Simulation summary

| formula | space group | system | functional | remark | result | lab value |
|---|---|---|---|---|---|---|
| CoNi3Ge4 | Pm | - | GGA-PBEsol | - | lattice constant a 5.311 Å; lattice constant b 3.381 Å; lattice constant c 5.801 Å; density 8.377 g/cm³; mean distance to the nearest neighbour 2.318 Å; β of the conventional cell 90.07 ° | - |
| Ni1 Pd1 Pt2 Si4 | Pm, monoclinic | [001]–[100] shear strain: +4.5% | PET-OMAD-S (machine-learned potential) | - | energy relative to the unstrained cell 9.160 meV/atom; shear stress 4.630 GPa | - |
| K2ClBr | P4/mmm | at 4.5 GPa | B3LYP | - | theoretical band gap 6.77 eV | - |
| Hf4 N5 Nb1 | I4/mmm, tetragonal | +4.5% (001) biaxial strain, out-of-plane dimension fixed | GGA-PBEsol | - | mean distance to the nearest neighbour 2.226 Å; shortest distance from N to its first shell of neighbours 2.177 Å; longest distance from N to its first shell of neighbours 2.336 Å | - |
| Mo1 Se4 Sn1 | P-6m2, hexagonal | - | rVV10 | - | lattice constant a 3.595 Å; lattice constant c 12.82 Å; density 6.141 g/cm³; mean distance to the nearest neighbour 2.690 Å | - |
| Ba3 O9 Sr1 Ta2 | P-3m1, trigonal | -1% (11-20) biaxial strain | GGA-PBEsol | - | strain normal to the (11-20) plane 0.747 % | - |
| Hf1 N2 Ti1 | P3m1, trigonal | - | MACE-MPA-0 (machine-learned potential) | - | bulk modulus 263 GPa | - |
| Mn1 Na5 O4 | Pmn2₁, orthorhombic | - | PBE+U | - | magnetic moment 0.40 μB per atom | - |
| TaWC2 | R-3m | - | GGA-PBE | - | lattice constant a 3.135 Å; lattice constant c 15.31 Å; density 14.87 g/cm³; mean distance to the nearest neighbour 2.209 Å; shortest distance from Ta to its first shell of neighbours 2.225 Å; longest distance from Ta to its first shell of neighbours 2.225 Å | - |
| Cu2 Pt1 | P-3m1, trigonal | +1.5% (0001) biaxial strain | EAM (force field) | - | lowest optical phonon at the zone centre (negative if imaginary) 73.87 cm⁻¹ | - |
| CoNi7Ge4Si4 | Pm | - | r²SCAN | - | volume 12.5 Å³ per atom | - |
| tin | P6₃/mmc, hexagonal | +1.6% (11-20) biaxial strain | GGA-PBEsol | - | volume 35.6 Å³ per atom | unstrained Sn (I41/amd): volume = 27.06 Å³/atom (298 K, diffraction) |
| Au2 Cu1 Sn3 | C2/m, monoclinic | - | MACE-MPA-0 (machine-learned potential) | - | formation energy -0.13 eV per atom | - |
| Co3 O1 Se1 Sn2 | R3m, rhombohedral | - | GGA-PBEsol | - | density 8.279 g/cm³; mean distance to the nearest neighbour 2.154 Å; lattice constant a 5.289 Å; lattice constant c 12.65 Å; mean distance from the O site to its 3 nearest neighbours 1.891 Å | - |
| CdAlGaS4 | P2 | +1% uniaxial strain along [100] | GGA-PBE | - | energy relative to the unstrained cell 0.199 meV/atom; uniaxial stress, positive in tension 0.357 GPa | - |
| Hf1 Nb1 Se6 Sn1 | P3m1, trigonal | - | rev-vdW-DF2 | - | density 6.576 g/cm³; mean distance to the nearest neighbour 2.672 Å; lattice constant a 3.695 Å; lattice constant c 18.46 Å; mean distance from the Sn site to its 6 nearest neighbours 2.700 Å | - |
| Hf1 S1 Se3 Sn1 | P3m1, trigonal | -1.5% (0001) biaxial strain | PBE+D3(BJ) | - | volume 23.8 Å³ per atom | - |
| platinum silicide | Fm-3m, cubic | - | GGA-PBE | - | bulk modulus 164 GPa | - |
| tungsten diphosphide | Cmc2₁, orthorhombic | +2% uniaxial deformation along [010] | PET-MAD-S 1.6 (machine-learned potential) | - | volume 15.0 Å³ per atom | unstrained WP2 (Cmc21): volume = 14.64 Å³/atom (diffraction) |
| aluminum nitride | - | +3% uniaxial deformation along [11-20], cell otherwise fixed | GGA-PBEsol | - | mean distance to the nearest neighbour 1.906 Å; shortest distance from N to its first shell of neighbours 1.906 Å; longest distance from N to its first shell of neighbours 1.917 Å | - |
| Ba4 O12 Sn2 Ti1 Zr1 | I4/mmm, tetragonal | -1% (100) biaxial strain | GGA-PBEsol | doubtful | hole mass (harmonic mean over directions) 1.177 m_e | - |
| InGaBi2 | R-3m | - | RPBE | doubtful: it includes the strain energy of another functional's geometry | formation energy 0.11 eV per atom | - |
| Ge1 Sb2 Sc2 Se7 | P-3m1, trigonal | - | LDA | doubtful: the gap is so narrow that the bands may be inverted | hole mass (harmonic mean over directions) 0.607 m_e | - |
| TaNbSe5 | Amm2 | at 1.5 GPa | LAK | - | density of states within about 0.2 eV of the Fermi level 0.548 states/eV per atom | - |